formula	symmetry	system	method	remark	result	experimental value
Sc$_{2}$InGaN$_{4}$	Cmmm	-	SevenNet-l3i5 (machine-learned potential)	-	compression modulus 186 GPa	-
HfCoPtSi$_{2}$	Cmme	-	PBEsol	-	average volume per atom 14.2 Å³/atom	-
ordered Ga$_{0.5}$Al$_{0.5}$Sb	P3m1	-3% biaxial strain in the (11-20) plane	WC	doubtful: the gap is so narrow that the bands may be crossed or inverted	computed direct band gap 0.083 eV	-
Zn$_{3}$SSe$_{2}$	I$\bar{4}$m2	-2% uniaxial strain along [001]	MACE-MPA-0 (machine-learned potential)	without LO-TO splitting	highest-frequency Γ mode without LO–TO splitting 275 1/cm	-
WP (tungsten monophosphide)	P$\bar{6}$m2	-	PET-OMAD-S (machine-learned potential)	without LO-TO splitting	highest-frequency Γ mode without LO–TO splitting 405 1/cm	-
ThSi2	I41/amd	-	r²SCAN+SOC	-	average volume per atom 20.5 Å³/atom	volume 20.35 Å³/atom (diffraction)
B8 baria	-	-1% biaxial strain in the (0001) plane	PBE	doubtful	static ε$_{r}$ 28.4	unstrained BaO (Fm-3m): static permittivity 34 (298 K)
RbAu$_{3}$O$_{2}$	P$\bar{3}$m1	-	PBE+D3	-	electron effective mass 1.38 mₑ	-
CdZnO2	R3m	+1% biaxial strain in the (11-20) plane, other dimensions held	SevenNet-l3i5+D3(BJ) (machine-learned potential)	-	strain energy 2.399 meV/atom; direction-averaged in-plane stress σ$_{ip}$ (positive for tension) 2.631 GPa	-
Ni$_{3}$Zn$_{3}$GaSb	Amm2	at 12 GPa	PBEsol	-	average volume per atom 12.4 Å³/atom	-
WS$_{2}$ (tungsten(IV) sulfide)	P6$_{3}$/mmc	+2.4% biaxial strain in the (0001) plane, other dimensions held	PBE+D3(BJ)	-	computed direct band gap 1.543 eV	WS2 (P63/mmc): smallest direct gap 1.97 eV (roughly, as the A exciton's energy, at an unstated temperature, by spectroscopic ellipsometry, on exfoliated multilayer flakes)
KTiSe2	R3m	-3% biaxial strain in the (0001) plane	PBEsol	-	average volume per atom 22.1 Å³/atom	-
Zr$_{2}$Ta$_{2}$Si$_{3}$Ge	Pm	-	r²SCAN+SOC	doubtful: it includes the strain energy of another functional's geometry	formation energy -0.37 eV/atom	-
ordered CdS$_{0.5}$Se$_{0.5}$	R$\bar{3}$m	-	MACE-MPA-0 (machine-learned potential)	-	Voigt–Reuss–Hill shear modulus 28.10 GPa; Young's modulus (Voigt–Reuss–Hill average) 73.48 GPa; stiffness matrix element C11 99.29 GPa; stiffness matrix element C12 44.39 GPa; stiffness matrix element C13 46.11 GPa; stiffness matrix element C33 100.2 GPa	-
LuAl3O6	R3	+2.25% biaxial strain in the (11-20) plane	mBJ	-	electron effective mass 0.41 mₑ	-
Li3InAs2Mo2O14	P-1	-	MACE-MPA-0 (machine-learned potential)	-	Voigt–Reuss–Hill shear modulus 33.57 GPa; Young's modulus (Voigt–Reuss–Hill average) 86.26 GPa; Voigt-Reuss-Hill Poisson ratio ν$_{VRH}$ 0.285; longitudinal wave speed c$_{L}$ in a polycrystal 5.157 km s⁻¹; transverse wave speed c$_{T}$ in a polycrystalline solid 2.828 km s⁻¹; elastic Debye temperature θ$_{D}$ 403.3 K	-
Bi2Sb	C2/m	+2% uniaxial strain along [001]	MACE-MPA-0 (machine-learned potential)	-	strain energy 0.305 meV/atom; uniaxial tensile stress (negative in compression) 0.132 GPa	-
InAlO$_{3}$	Pm$\bar{3}$m	on the lattice of YAlO3	PBE	-	average nearest-neighbor distance 2.010 Å; ⟨d⟩ from the In site to its 12 NNs 2.625 Å	-
GeSb2Se4	-	sheet, -2% uniaxial strain in its plane, at right angles to a shortest lattice vector	LDA	doubtful	E$_{vac}$ − E$_{CBM}$ 4.69 eV	-
Pb$_{2}$F$_{2}$ClBr	P4mm	-	r²SCAN	-	average ε$_{∞}$ 4.431; zero-frequency electronic refractive index (directional average) 2.105; optical birefringence (extraordinary minus ordinary) -0.178	-
La2O2Se	P-3m1	+1% uniaxial strain along [0001]	LDA	-	directionally averaged hole effective mass (harmonic mean) 0.929 mₑ	-
Sn$_{3}$GeSi$_{2}$N$_{8}$	Pm	-	PBE+D3	doubtful	directionally averaged hole effective mass (harmonic mean) 2.132 mₑ	-
ordered Ga$_{0.75}$Al$_{0.25}$N	Cm	+1% biaxial strain in the (001) plane	PBE	-	average volume per atom 11.6 Å³/atom	-
vacancy-ordered double perovskite Cs2SnCl6	Fm-3m	+2.4% uniaxial strain along [001]	PBEsol	without LO-TO splitting	highest-frequency Γ mode without LO–TO splitting 294 1/cm	unstrained Cs2SnCl6 (vacancy-ordered double perovskite, Fm-3m): highest zone-centre phonon 308 cm⁻¹ (powder, Raman spectroscopy)